GdScS3 (space group Pnma, No. 62)
functional: HSE06+D3
V/N: 20.5 Å3/atom
experiment: volume 21.24 Å³/atom (diffraction)

Cr2SiO4 (space group Fddd)
functional: vdW-DF3-opt2
heat of formation: -2.09 eV per atom

K2S (space group Fm-3m)
functional: PBEsol
V/N: 32.9 Å3/atom
experiment: volume 33.65 Å³/atom (diffraction)

rock-salt RbBr (space group Fm-3m), on the r2SCAN+rVV10 structure
functional: HSE06
calculated direct band gap: 5.53 eV
experiment: band gap 7.2 eV